Simulation summary

When ZrNF [P21/c] is calculated with r²SCAN+rVV10, the volume is 12.6 Å³/atom.
When Sr₂ZrSnSi₂O₁₀ [P2₁/c] is calculated with HSE06 hybrid DFT, the static permittivity is 15.1.
When BaAgPoF [P4/nmm] is calculated with r²SCAN+rVV10, the net moment is 0.00 μB/atom.
When K₃W₄O₁₂ [Im-3m] is calculated with r2SCAN meta-GGA, the shear modulus is 142 GPa and the Young's modulus is 355 GPa.
We ran r2SCAN meta-GGA on the (11-1) face of Cu₅Mo₄O₁₂ [C2/m] and found that its surface energy is 0.81 J/m2.
We ran r2SCAN meta-GGA on Ti₅Os₂O₂ [P4/mmm] and found that its bulk modulus is 226 GPa.
We ran r²SCAN+rVV10 on Cs₂GaBTe₅ [P-1] and found that its shear modulus is 8 GPa and its Young's modulus is 20 GPa.
When ZnSO4 [Pna21] is calculated with HSE06 hybrid DFT, the net moment is 0.00 μB/atom.
We ran r²SCAN+rVV10 on YSc₇C₆ [R3] and found that its volume is 13.8 Å³/atom.
We ran r²SCAN+rVV10 on Ba₂₄PbTh₇S₅₆ [Amm2] and found that its net moment is 0.00 μB/atom.
When CaNb₂O₄ [Pbcn] is calculated with r2SCAN meta-GGA, the net moment is 0.00 μB/atom.
We ran r2SCAN meta-GGA on CeSc2In9(BO3)12 [P312] and found that its shear modulus is 72 GPa and its Young's modulus is 188 GPa.
We ran HSE06 hybrid DFT on ZnSc₅GaAl₄O₁₆ [P2/m] and found that its calculated band gap is 4.70 eV.
We ran DFT (PBEsol) on CoRhGa₂ [Fm-3m] and found that its energy of formation is -0.48 eV/atom.
In experiments on Tl2S (R3), the volume is 28.91 Å³/atom (diffraction). We ran vdW-DF-cx on Tl₂S [R3m] and found that its volume is 30.0 Å³/atom.
We ran r2SCAN meta-GGA on BaCaSn [Pnma] and found that its bulk modulus is 30 GPa.
We ran r2SCAN meta-GGA on Li₄Sr₂CaSi₂N₆ [Cm] and found that its net moment is 0.00 μB/atom.
We ran r2SCAN meta-GGA on TiCuSi [Pnma] and found that its density is 5.68 g/cm³, its energy above competing phases is -39 meV/atom, its cohesive energy is 4.99 eV/atom and its states at Fermi level is 0.56 per eV per atom.
We ran DFT (PBEsol) on CuAu₆In₂ [P-62m] and found that its density is 15.69 g/cm³, its energy above competing phases is 61 meV/atom and its states at Fermi level is 0.25 per eV per atom.
When LaCeLuPN₅ [Fmmm] is calculated with r2SCAN meta-GGA, the density is 8.05 g/cm³, the energy above competing phases is -11 meV/atom and the cohesive energy is 5.99 eV/atom.
We ran HSE06 hybrid DFT on CaSnSiO₅ [C2/c] and found that its calculated least direct gap is 5.51 eV.
When Sc₂GaN [P6₃/mmc] is calculated with r2SCAN meta-GGA, the bulk modulus is 118 GPa.
We ran r2SCAN meta-GGA on CuAlTeS [Cc] and found that its shear modulus is 32 GPa and its Young's modulus is 84 GPa.
We ran r²SCAN+rVV10 on OsC₂O₂IBr [Cc] and found that its density is 5.21 g/cm³, its energy above competing phases is 44 meV/atom and its cohesive energy is 5.23 eV/atom.
Experimentally, MgAl2O4 (Fd-3m) has a shear modulus of 107.2 GPa (spinel, single crystal, 298 K, Hill average from single-crystal elastic constants, ultrasonic pulse) and a Young's modulus of 238 GPa (spinel, ceramic, 298 K). We ran r2SCAN meta-GGA on normal spinel MgAl₂O₄ and found that its shear modulus is 107 GPa and its Young's modulus is 272 GPa.
When Bi₂Pt₂AuTe₄ [P-3m1] is calculated with r²SCAN+rVV10, the energy of formation is -0.25 eV/atom.
We ran r²SCAN+rVV10 on the (211) surface of NiRhAl2 [Fm-3m] (no spin) and found that its work function is 4.51 eV.
We ran r²SCAN, with faces that a learned potential relaxed and DFT didn't on CaRhO₃ [P2₁/m] and found that its formation energy of a 5 nm particle, from slabs that a learned potential relaxed and DFT didn't is -1.782 eV per atom.
We ran HSEsol on Al₅Si₁₈C₂₀PN₄ [Pm] and found that its energy of formation is -0.49 eV/atom.
We ran r2SCAN meta-GGA on Ta48Ge15Se [P1] and found that its density is 14.83 g/cm³, its energy above competing phases is 11 meV/atom, its cohesive energy is 7.24 eV/atom and its states at Fermi level is 0.48 per eV per atom.
We ran r²SCAN+D4 on YCl₂ [P6₃/mmc] and found that its net moment is 0.00 μB/atom.
We ran r2SCAN meta-GGA on the (100) surface of Rh2Ir2Si3As [P21/c] and found that its surface energy is 0.98 J/m2.